DFT results

orthorhombic nickel trialuminide (Pmmm, orthorhombic); HSE06; theoretical bandgap: 0.00 eV; vs measured: NiAl3 (Pnma): band gap = 0 eV (metallic, no gap)
antiperovskite Sr3SnO (Pm-3m), -2% biaxial strain in the (001) plane; AM05; theoretical bandgap: 0.00 eV
monoclinic TeAsCl (C2/m, monoclinic); B1WC; theoretical min. direct gap: 1.690 eV
monoclinic SrCaFeN2 (C2/m, monoclinic), in the BaCaFeN2 lattice; PBEsol; N(E) within ~0.2 eV of EF: 0.247 states/eV per atom; spin polarization ratio near the Fermi energy: 21.85 %; largest local spin magnetic moment μ_spin: 1.398 μB
calcium metagermanate wollastonite, (001) in-plane biaxial strain of +2.4%, no out-of-plane cell relaxation; PET-OMAD-S (machine-learned potential); E_strain: 9.863 meV per atom; mean in-plane normal stress in the tension-positive convention: 4.335 GPa
trigonal Ni4In3Sn2Sb (P3m1, trigonal); vdW-DF-C09; E_f: -0.09 eV/atom
tetragonal FePdAl2 (P4/mmm, tetragonal), in the FeNiAl2 lattice; PBEsol; theoretical bandgap: 0.00 eV
triclinic C7H9NO6S (P-1, triclinic); r²SCAN+D3(BJ); V/N: 9.2 Å³/atom; vs measured: volume = 9.66 Å³/atom (293 K, diffraction)
Zn5CdS2Se4 (P1); PBEsol; E_f: -0.68 eV/atom
Zr5Cu3 (P4/mmm), +1.5% biaxial strain in the (001) plane; PBEsol; N(E) within ~0.2 eV of EF: 0.861 states/eV per atom; E_strain: 3.191 meV per atom; mean in-plane normal stress in the tension-positive convention: 1.755 GPa
monoclinic TlInCl6 (C2, monoclinic), (001) in-plane biaxial strain of -3.6%, no out-of-plane cell relaxation; HSE06+D3; average nearest-neighbor distance ⟨dNN⟩: 2.522 angstrom; minimum first-shell distance around Cl: 2.513 angstrom; maximum distance from Cl to its first-shell neighbors: 2.579 angstrom
Mg2TiO4 (Imma), on the lattice of Mg2SiO4; HSE06; theoretical min. direct gap: 5.362 eV
Fe2Pd8Ir (C2/m); PBEsol+DMFT; maximum dynamically screened moment of a d shell in the paramagnetic state: 2.970 μB; largest equal-time local magnetic moment of any d shell: 3.079 μB
cubic TiIrCoCu (F-43m, cubic); PBEsol; a-axis length: 5.885 angstrom; theoretical density: 11.82 g cm⁻³; average nearest-neighbor distance ⟨dNN⟩: 2.548 angstrom
rhombohedral Ge2O3H2 (R-3, rhombohedral); HSE06+D3; V/N: 14.0 Å³/atom
tetragonal Ti7Mo (P4/mmm, tetragonal); r²SCAN; N(E) within ~0.2 eV of EF: 1.861 states/eV per atom
monoclinic Ba2Ir2Al7Cd (P2/m, monoclinic); PBEsol; E_f: -0.44 eV/atom
rhombohedral C4Cl3CoO4Ge (R3, rhombohedral), pressure: 1.5 GPa; SevenNet-l3i5+D3(BJ) (machine-learned potential); V/N: 16.8 Å³/atom
rhombohedral NiAlAsSe (R3m, rhombohedral), in the ZnAlAsSe lattice; PBEsol; N(E) within ~0.2 eV of EF: 0.949 states/eV per atom; mean magnitude of the group velocity on the Fermi surface: 3.408 10⁵ m/s; spin polarization ratio near the Fermi energy: -3.57 %; largest local spin magnetic moment μ_spin: 0.094 μB
rhombohedral zinc oxide (R3m, rhombohedral); r²SCAN; electron band mass: 0.18 m_e; vs measured: ZnO (P63mc): electron mass = 0.28 m_e (density-of-states)
Pb5SnSe4Te2 (Pm); HSE06; theoretical bandgap: 0.00 eV
CaYAg2Ga4 (Amm2), -4.5% uniaxial strain along [100], other dimensions held; PET-MAD-S 1.6 (machine-learned potential); E_strain: 17.00 meV per atom; uniaxial normal stress (compression negative): -6.448 GPa
orthorhombic ZrTiSi2 (Pmm2, orthorhombic), pressure: 6 GPa; r²SCAN; N(E) within ~0.4 eV of EF: 0.503 states/eV per atom
cubic Ru2FeAl (Fm-3m, cubic), (110) in-plane biaxial strain of +1.6%, no out-of-plane cell relaxation; TM (remark: not the ground state); N(E) within ~0.2 eV of EF: 0.690 states/eV per atom; mean magnitude of the group velocity on the Fermi surface: 3.134 10⁵ m/s; spin polarization ratio near the Fermi energy: 72.23 %; largest local spin magnetic moment μ_spin: 2.726 μB
monoclinic Sn3SiS4Se4 (P2/m, monoclinic); GW (G₀W₀@r²SCAN); theoretical min. direct gap: 1.866 eV
TiIrO3 (R3c); r²SCAN; theoretical density: 8.846 g cm⁻³; average nearest-neighbor distance ⟨dNN⟩: 1.989 angstrom; a-axis length: 5.024 angstrom; c-axis lattice parameter: 14.85 angstrom; mean distance between the iridium site and the 6 closest atoms: 2.100 angstrom
Tl3NbO4 (I-42m); HSE06; V/N: 23.1 Å³/atom
tetragonal Hf2CoIn (P4/mmm, tetragonal), ferromagnetic (001) sheets with alternating magnetization; PBEsol; V/N: 18.0 Å³/atom
orthorhombic Pt3Ag5 (Cmmm, orthorhombic); PBEsol; V/N: 15.9 Å³/atom
rhombohedral NiCo3Ge3Si (R3, rhombohedral); r²SCAN+rVV10; V/N: 11.6 Å³/atom
monoclinic PdCd2 (C2/m, monoclinic); SG4; N(E) within ~0.2 eV of EF: 0.367 states/eV per atom
La2Zr2O7 (Fd-3m), -1.2% biaxial strain in the (111) plane; HSE06; theoretical min. direct gap: 5.631 eV; E_strain: 4.340 meV per atom; mean in-plane normal stress in the tension-positive convention: -4.147 GPa